Simulation summary

GGA-PBEsol run on hexagonal NbMnGe (P-62m, No. 189) finished: G = 97 GPa, E = 247 GPa
r²SCAN run on cubic TiV6CrRu8 (Pm-3m, No. 221) finished: G = 109 GPa, E = 283 GPa
r²SCAN run on hexagonal WOs3 (P63/mmc, No. 194) finished: G = 233 GPa, E = 586 GPa
r²SCAN run on tetragonal Sr2ScO3 (P4/nmm, No. 129) finished: G = 27 GPa, E = 71 GPa
r2SCAN+rVV10 run on CsKAg4Te2Se (C2/m) finished: G = 10 GPa, E = 28 GPa
r²SCAN run on Co7Ge (Im-3m) finished: G = 91.1 GPa, E = 236 GPa
r²SCAN run on Ag4Cu5O10 (C2/m) finished: G = 32 GPa, E = 89 GPa
r2SCAN+U run on rhombohedral Y2FeMoO6 (R3, No. 146) finished: G = 65 GPa, E = 173 GPa
r²SCAN run on hexagonal Os12Ir5B17 (P-6m2, No. 187) finished: G = 178.7 GPa, E = 460 GPa
r²SCAN run on trigonal Mg3Nb6O11 (P-3m1, No. 164) finished: G = 95 GPa, E = 246 GPa
r2SCAN+rVV10 run on monoclinic TiSe3 (P21/m, No. 11) finished: G = 23 GPa, E = 57 GPa
r²SCAN run on cubic LiBa2BrO6 (Fm-3m, No. 225) finished: G = 48 GPa, E = 122 GPa
r²SCAN run on tetragonal CoPdZn2 (I4/mmm, No. 139) finished: G = 51 GPa, E = 137 GPa
r2SCAN+rVV10 run on zincblende HgSe finished: G = 13 GPa, E = 35 GPa; vs experiment: shear modulus = 14.8 GPa (isotropic average of measured elastic constants)
r²SCAN run on hexagonal SrIn2 (P63/mmc, No. 194) finished: G = 32 GPa, E = 75 GPa
r2SCAN+U run on LiNbO3-type FeInO3 finished: G = 78 GPa, E = 206 GPa
r2SCAN+rVV10 run on Rb2PdCr2Te4 (Fddd) finished: G = 7 GPa, E = 19 GPa
r²SCAN run on rhombohedral Mg4Sc3Ti5S16 (R-3m, No. 166) finished: G = 29 GPa, E = 78 GPa
r2SCAN+U run on NaCo2F6 (P312) finished: G = 21 GPa, E = 54 GPa
r2SCAN+rVV10 run on zincblende HgS finished: G = 13 GPa, E = 36 GPa
GGA-PBEsol run on hexagonal NbWFe4 (P63mc, No. 186) finished: G = 132 GPa, E = 340 GPa
r²SCAN run on triclinic Bi4IrO9 (P1, No. 1) finished: G = 35 GPa, E = 92 GPa
GGA-PBEsol run on tetragonal ordered TiMn2Sn0.5Ge0.5 (P4/mmm, No. 123) finished: G = 92 GPa, E = 239 GPa
r2SCAN+rVV10 run on monoclinic Li2BeGeO4 (Pc, No. 7) finished: G = 68 GPa, E = 170 GPa